DFT results

formula & space group & case & method & result & expt. \\
\hline
PtCuAl6 & P-6m2 & - & LAK & DOS near EF (about ±0.2 eV) 0.363 states/eV per atom & - \\
cubic Heusler Mn3Ga & - & +2% biaxial strain in the (111) plane & DFT (r2SCAN) & DOS near EF (about ±0.2 eV) 0.573 states/eV per atom; avg. Fermi velocity vF 4.139 10⁵ m/s; spin polarization near EF -6.82 %; largest local magnetic moment (spin contribution) 3.744 μ_B & unstrained Mn3Ga (I4/mmm): ordered moment = 3 μB (powder, for Mn, neutron diffraction) \\
TiNi2Ga & P4/mmm & +1.6% biaxial strain in the (001) plane & hybrid DFT (HSE06) & DOS near EF (about ±0.2 eV) 0.525 states/eV per atom; avg. Fermi velocity vF 3.652 10⁵ m/s & - \\
Fe5Co3 & I4/mmm & - & SCAN+rVV10 & DOS near EF (about ±0.2 eV) 0.225 states/eV per atom; spin polarization near EF 22.40 %; largest local magnetic moment (spin contribution) 2.867 μ_B & - \\
MgCoCu2B & P4/mmm & - & BEEF-vdW & DOS near EF (about ±0.2 eV) 0.635 states/eV per atom & - \\
CoNiAs & F-43m & - & DFT (r2SCAN) & DOS near EF (about ±0.2 eV) 0.745 states/eV per atom; avg. Fermi velocity vF 3.145 10⁵ m/s; ΔE (vs. P-62m phase) -28.26 meV/atom & - \\
Fe3As & P63/mmc & - & DFT-PBEsol & DOS near EF (about ±0.2 eV) 0.983 states/eV per atom; spin polarization near EF -19.91 %; arithmetic mean of the Voigt and Reuss shear moduli 41.06 GPa; Young's modulus (Voigt–Reuss–Hill average) 112.2 GPa; largest local magnetic moment (spin contribution) 2.045 μ_B; ΔE (vs. Pm-3m phase) -24.25 meV/atom & - \\
SrNiPdGe & P-6m2 & on the lattice of SrNiPdSi & BEEF-vdW & DOS near EF (about ±0.2 eV) 0.579 states/eV per atom & - \\